{"formula": "TiAl2", "sg": "I41/amd", "case": "Mg substituting for Ti, 25% Mg", "xc": "rVV10", "electronic DOS in a window of about ±0.4 eV centered on the Fermi energy [states/eV per atom]": 0.446}
{"formula": "Hf₅Te₈", "sg": "C2/m, #12", "case": "point defect V_Hf× (site 3 of 3), 26-site supercell", "xc": "DFT-PBEsol", "electronic DOS in a window of about ±0.4 eV centered on the Fermi energy [states/eV per atom]": 0.380}
{"formula": "TiBaP₂S₈", "sg": "P3̄, #147", "case": "point defect Si_P, 1/6 substitution", "xc": "DFT-HSE06", "calculated widest gap in the density of states around EF [eV]": 1.646, "calculated energy separation between the highest filled and lowest empty states [eV]": 0.000}
{"formula": "NbPt7", "sg": "C2/m", "case": "neutral H interstitial, 32-atom cell", "xc": "DFT-r2SCAN", "electronic DOS in a window of about ±0.4 eV centered on the Fermi energy [states/eV per atom]": 0.718}
{"formula": "BaAg2HfSe4", "sg": "I222", "case": "(010) surface, 11.4 Å film", "xc": "DFT-r2SCAN", "EA [eV]": 4.02}
{"formula": "RuAsSe", "sg": "P2₁, #4", "xc": "r2SCAN+rVV10", "calculated minimum direct energy gap [eV]": 1.297}
{"formula": "LaYSn2Sb2O12", "sg": "P31m", "xc": "DFT-HSE06", "remark": "doubtful: it includes the strain energy of another functional's geometry", "E_mix (ref. LaSnSbO₆ and YSnSbO₆, both P3̄1m) [meV/atom]": -0.379}
{"formula": "Ag₂LaSi₂(100) slab", "sg": "I4/mmm, #139", "case": "film thickness 4.3 Å", "xc": "r2SCAN+D3(BJ)+SOC", "work function φ [eV]": 3.70}
{"formula": "Cr2Co", "sg": "I4/mmm", "case": "Rh substituting for Co, 1 in 9", "xc": "LDA (VWN)", "electronic DOS in a window of about ±0.4 eV centered on the Fermi energy [states/eV per atom]": 1.019}
{"formula": "Ti2Zn3Al3", "sg": "Pmmm", "case": "neutral Zn vacancy (next to 6 Al, 4 Ti and 2 Zn), 32-atom cell", "xc": "DFT-PBEsol", "remark": "doubtful: the average over energy may be far from the value at the Fermi level itself, and can even change the other way", "electronic DOS in a window of about ±0.4 eV centered on the Fermi energy [states/eV per atom]": 0.408}
{"formula": "ordered Sr₀.₅Ca₀.₅Co₂Ga₂", "sg": "F222, #22", "xc": "DFT-HSE06", "calculated band-gap energy [eV]": 0.34}
{"formula": "ordered In₀.₅Al₀.₅Se(010) slab", "sg": "Cc, #9", "case": "film thickness 8.7 Å", "xc": "DFT-r2SCAN", "calculated minimum direct energy gap [eV]": 2.391}
{"formula": "Tl₂MgSiSe₄(100) slab", "sg": "I4̄2m, #121", "case": "film thickness 7.9 Å", "xc": "TASK", "EA [eV]": 4.22}
{"formula": "Pd₈NbTi₂", "sg": "C2/m, #12", "xc": "MACE-MPA-0 (machine-learned potential)", "bulk elastic modulus [GPa]": 167}
{"formula": "Mg2ZnN2", "sg": "C2/m", "case": "(100) surface, 9.3 Å film", "xc": "r2SCAN+D3(BJ)-ATM", "EA [eV]": 3.41}
{"formula": "Sn₂ScLa₉", "sg": "P4/mmm, #123", "case": "point defect V_La× (site 4 of 4), 24-site supercell", "xc": "DFT (LDA)", "electronic DOS in a window of about ±0.4 eV centered on the Fermi energy [states/eV per atom]": 1.274}
{"formula": "InPS₃", "sg": "Immm, #71", "xc": "DFT-r2SCAN", "formation energy from the elements [eV/atom]": -0.35}
{"formula": "Pt₃CaB", "sg": "P6̄m2, #187", "case": "point defect Ga_B, 1/6 substitution", "xc": "vdW-DF3-opt2", "electronic DOS in a window of about ±0.4 eV centered on the Fermi energy [states/eV per atom]": 0.256}
{"formula": "RhCs₄O₄", "sg": "I4/m, #87", "xc": "HISS", "remark": "not the ground state", "calculated widest gap in the density of states around EF [eV]": 2.921, "calculated energy separation between the highest filled and lowest empty states [eV]": 2.921, "largest local magnetic moment (spin contribution) [μ_B]": 1.650}
{"formula": "1T-hafnium disulphide", "sg": "P3̄m1, #164", "case": "point defect Mn_Hf, 1/9 substitution", "xc": "r2SCAN+rVV10", "unit-cell edge length a [angstrom]": 3.601, "length of lattice vector c [angstrom]": 5.890, "average of the 6 shortest interatomic distances from the doping site [angstrom]": 2.399, "relative change in mean atomic volume [%]": -1.483}
{"formula": "Pt2Al3", "sg": "P-3m1", "case": "Si substituting for Pt, 1 in 18", "xc": "DFT-PBEsol", "remark": "doubtful", "substitution energy [eV]": 3.23}
{"formula": "CoBaKH₆", "sg": "F4̄3m, #216", "case": "point defect V_K×, 36-site supercell", "xc": "r2SCAN+rVV10", "net spin magnetic moment per cell [μ_B]": 1, "largest local magnetic moment (spin contribution) [μ_B]": 0.250}
{"formula": "tetragonal ReCaBa₂O₆", "case": "vanadium at the Re position, 1/4 substitution", "xc": "DFT-PBEsol", "remark": "doubtful", "substitution energy [eV]": -2.46}
{"formula": "Ga₃BN₃P", "sg": "P3m1, #156", "xc": "r2SCAN+rVV10", "calculated minimum direct energy gap [eV]": 0.654}
{"formula": "RhMg₂(110) slab", "sg": "Cmcm, #63", "case": "film thickness 12.4 Å", "xc": "DFT-HSE06", "remark": "doubtful: it includes the strain energy of another functional's geometry", "E_surf [J m-2]": 1.38}
{"formula": "Co₈MoTaTi₂", "sg": "Pmm2, #25", "case": "point defect Zr_Ti (next to 12 Co, 2 Ta and 2 Ti), 1/4 substitution", "xc": "DFT (LDA)", "remark": "doubtful", "net spin magnetic moment per cell [μ_B]": 0.000}
{"formula": "Bi₄Sc₂Ba₃", "sg": "C2/m, #12", "case": "point defect V_Ba× (3-fold site), 27-site supercell", "xc": "DFT-HSE06", "remark": "doubtful: the run may have ended in a false, metastable or unconverged electronic or spin state", "calculated widest gap in the density of states around EF [eV]": 0.472, "calculated energy separation between the highest filled and lowest empty states [eV]": 0.000}
{"formula": "Ag₄Au₅Ge(101) slab", "sg": "P4/mmm, #123", "case": "film thickness 8.6 Å", "xc": "DFT-HSE06", "electronic DOS in a window of about ±0.2 eV centered on the Fermi energy [states/eV per atom]": 0.259}
{"formula": "Pt₅MnP", "sg": "P4/mmm, #123", "case": "point defect Pᵢ×, 28-atom supercell, referenced to the pure elements", "xc": "PET-OMat-S (machine-learned potential)", "E_f [eV]": 1.61}
{"formula": "FeZrSb(112̄0) slab", "sg": "P6₃mc, #186", "case": "film thickness 6.5 Å", "xc": "DFT-HSE06", "remark": "doubtful: it includes the strain energy of another functional's geometry", "E_surf [J m-2]": 1.19}
{"formula": "Ta₃ZrCa₃N₈", "sg": "R3̄m, #166", "xc": "DFT-PBEsol", "electronic DOS in a window of about ±0.4 eV centered on the Fermi energy [states/eV per atom]": 0.145}
{"formula": "wolframite-type ScNbO4", "sg": "P2/c", "case": "Ni substituting for Sc, 1 in 4", "xc": "DFT-PBEsol", "remark": "doubtful", "calculated widest gap in the density of states around EF [eV]": 1.244, "expt.": "undoped ScNbO4 (monoclinic wolframite-type, P2/c): band gap = 4.8 eV (powder, UV-vis diffuse reflectance)"}